How well do first-principles methods describe B2 VRu (Pm-3m)?

### Band gap
| source | value | notes |
|---|---|---|
| DFT (r2SCAN) | 0.00 eV | calculated |
| hybrid DFT (HSE06) | 0.00 eV | calculated |
| SCAN | 0.00 eV | calculated |
| DFT (PBEsol) | 0.00 eV | calculated |
| r2SCAN+D3(BJ)-ATM | 0.00 eV | calculated |
| DFT (PBE) | 0.00 eV | calculated |
| TM | 0.00 eV | calculated |
| DFT (LDA) | 0.00 eV | calculated |
| HISS | 0.00 eV | calculated |
| GW (G₀W₀@PBE) | 0.00 eV | calculated |
| AM05 | 0.00 eV | calculated |
| GW (G₀W₀@PBEsol) | 0.00 eV | calculated |
| optB86b-vdW+SOC | 0.00 eV | calculated |
| rev-vdW-DF2 | 0.00 eV | calculated |
| expt. | 0 eV | CsCl type, a metal, no gap |

### Volume
| source | value | notes |
|---|---|---|
| SevenNet-l3i5 (machine-learned potential) | 13.7 Å³/atom | calculated |
| OFR2 | 13.2 Å³/atom | calculated |
| TPSS | 13.33 Å³/atom | calculated |
| DFT (LDA) | 12.82 Å³/atom | calculated |
| SCAN+rVV10 | 13.11 Å³/atom | calculated |
| DFT (PBEsol) | 13.11 Å³/atom | calculated |
| HISS | 12.97 Å³/atom | calculated |
| DFT (PBE) | 13.56 Å³/atom | calculated |
| hybrid DFT (HSE06) | 13.09 Å³/atom | calculated |
| TM | 13.35 Å³/atom | calculated |
| DFT (r2SCAN) | 13.37 Å³/atom | calculated |
| HSEsol | 12.82 Å³/atom | calculated |
| mBEEF | 13.23 Å³/atom | calculated |
| rev-vdW-DF2 | 13.33 Å³/atom | calculated |
| expt. | 13.50 Å³/atom | diffraction |
| expt. | 13.37 Å³/atom | diffraction |

### Lattice constant a
| source | value | notes |
|---|---|---|
| DFT (PBE) | 3.006 Å | calculated |
| DFT (PBEsol) | 2.971 Å | calculated |
| DFT (r2SCAN) | 2.986 Å | calculated |
| DFT (LDA) | 2.948 Å | calculated |
| expt. | 3.003 Å | polycrystal, X-ray diffraction |
| expt. | 2.99 Å | diffraction |
| expt. | 3 Å | diffraction |